DFT results

antimony tritelluride, isolated sheet by PBE → computed smallest valence-to-conduction band gap at the same k-point 0.995 eV
Mg3Sb2 (space group P-3m1) by PBE → bulk modulus K 42 GPa [experiment: bulk modulus = 38 GPa (trigonal CaAl2Si2-type, 300 K, equation of state fit to powder XRD)]